compound & space group & case & theory & remark & result & experiment \\
\hline
MgNa2Zn & P63/mmc, #194 & - & DFT-LDA & - & lowest zone-centre optic mode frequency (negative when imaginary) 56.21 cm-1 & - \\
As2Se3 & C2/m, #12 & +2% uniaxial strain along [001], other dimensions held & HSE06@PBE & - & calculated minimum direct band gap 1.133 eV & unstrained As2Se3 (phase not stated): smallest direct gap 2.2 eV (single crystal, optical absorption and photoconduction) \\
CdSe2Zn & P3m1, #156 & +1% uniaxial strain along [0001] & PBE0@PBE & - & calculated bandgap 2.28 eV & unstrained CdSe2Zn (alloy, F-43m): band gap 2.1 eV (experimental value quoted from Adachi's 2009 compilation) \\
C2InNb & P63mc, #186 & - & DFT (PBEsol) & doubtful & average volume per atom 15.0 Å³ per atom & - \\
C2SiTi & P63mc, #186 & - & DFT (PBE) & - & formation enthalpy -0.14 eV/atom & - \\
Al4Ga4NP7 & Cm, #8 & +2.4% shear strain between [001] and [010] & HSE06@PBE & - & calculated minimum direct band gap 0.921 eV & - \\
In3Ga2AlP6 & Cm & +1% uniaxial strain along [100] & r2SCAN meta-GGA & - & lattice constant a 13.50 angstrom; b 4.011 angstrom; unit-cell parameter c 11.34 angstrom; mass density 4.176 g/cm^3; average distance from each atom to its closest neighbor 2.415 angstrom; shortest center-to-vertex distance in the Ga coordination polyhedron 2.364 angstrom & - \\
Mg2SnSiN4 & Ama2 & - & SCAN & - & electron band mass 0.22 m_0 & - \\
CdS2Zn & P3m1, #156 & - & DFT (PBEsol) & - & calculated minimum direct band gap 1.251 eV & - \\
HfTa3 & Cmmm, #65 & +1.5% uniaxial strain along [001] & CHGNet 0.3.0 (machine-learned potential) & - & strain energy E_s 0.982 meV atom⁻¹; σ (uniaxial, tension positive) 1.137 GPa & - \\
BiS3Sb & - & 2D sheet & HSE06@PBE & - & calculated bandgap 1.19 eV & - \\
LaAgSTe & P21/c & +1.6% biaxial strain in the (010) plane & MACE-MPA-0 (machine-learned potential) & - & strain energy E_s 3.320 meV atom⁻¹; mean biaxial stress (tension positive) 1.265 GPa & - \\
Cu3Au-type Pt3Ti & - & +1.2% biaxial strain in the (001) plane & DFT (PBEsol) & without LO-TO splitting & ω_max(Γ) 175 cm-1 & - \\
N5Nb4V & I4/mmm, #139 & +3% biaxial strain in the (100) plane & r²SCAN+D3(BJ)-ATM & - & density of states within about 0.2 eV of the Fermi energy 0.490 states/eV per atom; electron spin polarization in an energy window around E_F 23.36 %; maximum spin magnetic moment on a single atom 1.501 μB & - \\
PbSi5C3Ge3 & P3m1 & - & DFT (PBEsol) & - & lattice constant a 3.068 angstrom; unit-cell parameter c 22.78 angstrom; mass density 5.381 g/cm^3; average distance from each atom to its closest neighbor 2.214 angstrom & - \\
2H-S2W & - & - & AM05 & doubtful: it includes the strain energy of another functional's geometry & structural energy difference relative to the R-3m form -295.9 meV atom⁻¹ & - \\
In2O3 & C2/m, #12 & - & DFT (PBEsol) & doubtful & hole effective mass (harmonic mean over directions) 3.415 m_0 & - \\
AgCl3Li2 & C2/m, #12 & - & BLYP & - & average volume per atom 20.1 Å³ per atom & - \\
AlLaO6Sc2 & R3, #146 & - & DFT (PBEsol) & - & mass density 4.919 g/cm^3; average distance from each atom to its closest neighbor 2.014 angstrom; lattice constant a 5.373 angstrom; unit-cell parameter c 14.25 angstrom; mean La-site bond distance (CN = 6) 2.526 angstrom & - \\
Na2O4SnZn & P-1, #2 & - & DFT-LDA & doubtful & hole effective mass (harmonic mean over directions) 2.627 m_0 & - \\
GeSi2O6 & C222 & +2.25% biaxial strain in the (001) plane & r²SCAN+D3(BJ) & - & average volume per atom 14.6 Å³ per atom & - \\
MoReS2Te2 & P-6m2, #187 & - & optB88-vdW & - & density of states within about 0.2 eV of the Fermi energy 0.305 states/eV per atom & - \\
Ba2ZnMoO6 & Fm-3m & at 16 GPa & DFT (PBE) & - & average volume per atom 12.5 Å³ per atom & - \\
GeO8TiZr2 & Cm, #8 & - & rigid-ion Morse (force field) & - & average volume per atom 13.4 Å³ per atom & - \\